Calculated properties

compound, space group, case, method, result, experiment
rock salt yttrium monotelluride(100) surface, -, -, DFT-r2SCAN, E_vac − E_F 3.2 eV, -
SrAl2Te4, I422, -, r2SCAN+rVV10, bulk modulus B 29 GPa, -
ordered GaAs0.75P0.25, "P-43m, cubic", -, DD-RSH-CAM with spin-orbit coupling, theoretical bandgap 1.7 eV, "GaAs0.75P0.25 (alloy, F-43m): band gap = 1.72 eV (film, photoluminescence)"
Y2AgTe, Cmcm, (010) surface, DFT-r2SCAN, surface formation energy 0.3 J/m2, -